How well do first-principles methods describe BaEu2PtO5 (P-4b2)?

Volume
- calculated, r2SCAN: 14.72 Å³/atom
- measured: 14.51 Å³/atom (diffraction)